First-principles data

Task: estimate the BEEF-vdW result for tetragonal Cu2GeSiAs4 in I-42m, no. 121.
Answer: formation energy 0.0 eV/atom

Task: estimate the DFT (PBEsol) result for monoclinic Zr4Cu3PdAl4 in P2/m, no. 10.
Answer: formation energy -0.5 eV/atom

Task: estimate the HSE06 hybrid DFT result for Ga4Al2As5Sb in P3m1.
Answer: transverse speed of sound in a polycrystal 2.982 km/s and elastic Debye temperature 341.6 K

Q: What does DFT (PBEsol) give for CsRbPb2STe2 in Cm (+5.4% shear strain between [001] and [010]) (remark: doubtful)?
A: The mean electronic relative permittivity is 7.211 and the long-wavelength refractive index (mean over directions) is 2.685.

Q: What does DFT (PBEsol) give for In7Al in Fm-3m?
A: The formation energy is 0.1 eV/atom.

Q: What does PET-OMat-S (machine-learned potential) give for stannite-type Cu2ZnSiTe4 (pressure: 3 GPa)?
A: The volume is 26 Å³/atom.

Task: estimate the CAM-B3LYP result for MgTe in R-3m (-3% uniaxial strain along [11-20], other dimensions held).
Answer: computed smallest direct gap 5.715 eV
When unstrained MgTe (F-43m) is measured, the band gap is 3.5 eV (quoted in the Experimental column of Table 1).

Q: What does r2SCAN meta-GGA give for rhombohedral yttrium orthoaluminate in R32, no. 155 (remark: without LO-TO splitting)?
A: The highest zone-center phonon frequency is 716 cm-1.

Task: estimate the SevenNet-l3i5 (machine-learned potential) result for orthorhombic ScNbB2 in Amm2, no. 38.
Answer: shear modulus (Hill average) 105.3 GPa, Young's modulus (Hill average) 262.9 GPa, Poisson's ratio (Hill average) 0.248, longitudinal speed of sound in a polycrystal 7.672 km/s, transverse speed of sound in a polycrystal 4.442 km/s and elastic Debye temperature 634.2 K

Task: estimate the TPSSh result for orthorhombic Cd2Hg2SeTe3 in Pmm2, no. 25.
Answer: computed band gap 0.5 eV

Task: estimate the HISS result for cubic EuAg5 in F-43m, no. 216.
Answer: computed band gap 0.0 eV

Task: estimate the HSE06 hybrid DFT result for monoclinic Ga6P3SbAs2 in Cm, no. 8.
Answer: density 4.809 g/cm³, mean distance to the nearest neighbour 2.407 Å, lattice constant a 14.83 Å, lattice constant b 3.981 Å, lattice constant c 9.517 Å and β of the conventional cell 105.9 °

Task: estimate the DFT-LDA result for tetragonal Zn2SeTe in P4/mmm, no. 123.
Answer: volume 20 Å³/atom

Q: What does HSE06 hybrid DFT give for C40 chromium disilicide (biaxial ε∥ = -2%, (0001) plane)?
A: The volume is 11 Å³/atom.
In experiments on unstrained CrSi2 (P6422), the volume is 12.02 Å³/atom (diffraction).

Q: What does r2SCAN meta-GGA give for monoclinic CuGeSiP3 in Cm, no. 8 (remark: without LO-TO splitting)?
A: The highest zone-center phonon frequency is 503 cm-1.

Q: What does DFT (PBEsol) give for tetragonal YbNi2Si2 in I4/mmm, no. 139 (biaxial ε∥ = -0.75%, (100) plane)?
A: The volume is 14 Å³/atom.